Within an independent-particle absorption spectrum (r²SCAN+rVV10, shifted to HSE06's gap), ZnP3S3 [#2] is found to have a birefringence (λ = 589 nm) of 0.487, a n at 589 nm of 2.69 and a theoretical offset of the absorption edge above E_g of 0.05 eV.
Within PBEsol, Li3Al [I4/mmm] is found to have a density ρ of 1.20 g/cm3 and a DOS(E_F) of 0.38 per eV per atom.
Within r²SCAN+rVV10, mercury(I) perrhenate (HgReO4) [#14] is found to have a theoretical minimum direct energy gap of 2.94 eV.
Within HSE06, Sb2O2(SO4) [#18] is found to have a theoretical energy band gap of 5.3 eV.
Within HSE06, Zr3TiO8 (zirconium titanium oxide) [#1] is found to have a theoretical minimum direct energy gap of 4.95 eV.
Sc3P2 (scandium phosphide) [#62] was studied in PBEsol, Reuss's bound at 300 K, where its B_R (300 K, PBEsol) equals 98.4 GPa.
Within PBEsol, RbK3BH4 [P-4m2] is found to have an intrinsic resistivity at 300 K of 22 μΩ cm.
ZnTeO4 [#13] was studied in HSE06, where its net spin moment equals 0.0 μ_B/atom.
Within HSE06, NaMg(HCO2)3 [#198] is found to have a theoretical minimum direct energy gap of 7.06 eV.
Zr2PTe2 [#166] was studied in r2SCAN, where its net spin moment equals 0.0 μ_B/atom.
matlockite lead fluorochloride was studied in r2SCAN, where its pressure dependence of the mean index of refraction d⟨n⟩/dP equals 11.04 10⁻³ per GPa, its maximum stress-optic constant C equals 29.29 per TPa and its highest AO figure of merit for longitudinal acoustic waves equals 31.3 10⁻¹⁵ s³/kg.
ScTc3C (scandium technetium carbide) [#221] (wavelength: 633, thickness: 10) was studied in PBEsol, from the optical spectrum, where its free-carrier plasma energy equals 5.01 eV.
Within r2SCAN, ReO3 [Cmcm] is found to have an intrinsic resistivity at 300 K of 24 μΩ cm. As measured, ReO3 (Pm-3m) has a resistivity of 6.95 μΩ cm (300 K).
Within r²SCANh, CsTaB2O6 [#8] is found to have a theoretical energy band gap of 4.8 eV.
H-phase Ti2AlN was studied in PBEsol, where its intrinsic resistivity at 300 K equals 18 μΩ cm. Experimentally, it has a resistivity of 39 μΩ cm (295 K).
BaCaPt intermetallic [#62] was studied in r²SCAN, from the optical spectrum, where its free-carrier plasma energy equals 2.19 eV.